Computed values

PtAu2In (space group P4/mmm) by GGA-PBEsol -> unit cell dimension a 4.069 Å, cell parameter along the c axis 4.137 Å, density 17.06 g cm⁻³, mean nearest-neighbor separation 2.877 Å
AlHfIrOs (space group F$\bar{4}$3m) by MGGAC -> harmonic average of the effective mass of holes over crystal directions 0.172 m0
β-NNbO by MS0 (remark: doubtful: it includes the strain energy of another functional's geometry) -> heat of formation -1.9 eV per atom
VSiC2 (space group R3m) by PET-MAD-S 1.6 (machine-learned potential) -> elastic constant C$_{44}$ 81.59 GPa, isotropic Poisson ratio (VRH) 0.295, longitudinal wave velocity of the polycrystalline aggregate 9.591 km s⁻¹, v$_{t}$ (polycrystal) 5.170 km s⁻¹, elastic Debye temperature θ$_{D}$ 775.3 K
AsPPbZn (space group R3m), in the ZnSnPAs lattice by HSE -> electronic density of states near the Fermi level (within about 0.2 eV) 0.012 states/eV per atom
C$_{3}$Hf$_{2}$Nb (space group P$\bar{3}$m1), [0001] axis strained uniaxially by +0.8% by r2SCAN+SOC -> electronic density of states near the Fermi level (within about 0.2 eV) 0.248 states/eV per atom, strain energy 1.184 meV atom⁻¹, σ (uniaxial, tension positive) 3.788 GPa
O$_{11}$Sc$_{2}$Si$_{4}$ (space group P$\bar{1}$) by HSE06+D3(BJ) -> incompressibility 69 GPa
cubic perovskite CsF$_{3}$Hg, (111) plane strained biaxially by -1.2% by GLLB-SC (remark: doubtful) -> harmonic average of the effective mass of holes over crystal directions 0.787 m0
Zn2SnTe4 (space group P-42m) by HSE -> computed E$_{g}$ 0.5 eV
ε-indium(II) selenide, [11$\bar{2}$0] axis strained uniaxially by +1.5% by r2SCAN+D3(BJ) -> computed minimum vertical band gap 0.723 eV [measured: unstrained InSe (P-6m2): band gap 1.31 eV (4 K, near-band-edge photoluminescence peak)]
AgCo$_{2}$Ni$_{3}$ (space group P4/mmm), (001) plane strained biaxially by +0.75% by GGA-PBEsol -> net magnetization 0.9 μB/atom
CdMg$_{3}$O$_{4}$ (space group Pmmm) by r²SCAN -> incompressibility 162 GPa
ZrTi2Se3H3I3 (space group Cm) by HSE06+D3 -> computed E$_{g}$ 1.6 eV
AlBP$_{2}$ (space group R3m), [0001] axis strained uniaxially by +2% by GGA-PBEsol -> cell volume per atom 16 Å3/atom
GaN$_{2}$Sc (space group Amm2), in the ScInN$_{2}$ lattice by HSE -> computed E$_{g}$ 1.1 eV
RbGaGeBr6 (space group P312) by r²SCAN -> cell volume per atom 36 Å3/atom